Q: What does Quantum ESPRESSO (PBE, charged gate) give for 1% tensile-strained CN/Si2Ge3Si1/F with an areal electron density of 18×10¹² cm⁻²?
A: The Stark shift of the gap is -169 meV, the gate voltage is -1.91 V and the capacitance-equivalent thickness is 1.72 nm.

Q: What does r2SCAN meta-GGA give for orthorhombic aluminum orthovanadate (Cmcm)?
A: The net magnetic moment is 0.00 μB/atom.

Q: What does r2SCAN meta-GGA give for γ-lanthanum metaborate?
A: The computed band gap is 5.35 eV.

Task: estimate the RPBE result for tetragonal TmZrSb(001) (I4/mmm).
Answer: barrier to splitting adsorbed NH3 in RPBE 1.20 eV, barrier to splitting gaseous NH3 in RPBE 0.54 eV, energy of NH3's fragments side by side in RPBE -0.64 eV, transition-state energy for splitting NH3 in RPBE 0.54 eV and adsorption energy of whole NH3 in RPBE -0.66 eV

Task: estimate the r2SCAN meta-GGA result for marcasite-type OsP2 (Pnnm).
Answer: volume 14.8 Å³/atom
Experimentally, OsP2 (Pnnm) has a volume of 14.45 Å³/atom (120 K, diffraction).

Q: What does PBEsol barriers and modes in the five-frequency model give for Pb solute in Cu under +1.5 GPa at T = 300 °C (remark: positive pressure is hydrostatic tension)?
A: The log10 of the solute's D in cm²/s is -15.92.

Q: What does VASP (PBEsol) give for MoS2 co-doped with 10^20.68 cm⁻³ Nb and 10^19.8 cm⁻³ Re and grown at 900 °C with an anion share of 0.75?
A: The log10 of the holes per cm³ is 20.62, the log10 of the solubility per cm³ is 20.85 and the supersaturation is -0.133 eV.

Q: What does VASP (PBE, half hole) give for a surface with HO–Si(O)–O–Si–NH2 dimers under +1% strain?
A: The N 1s shift is -0.36 eV and the Si 2p shift of the right atom is 1.41 eV.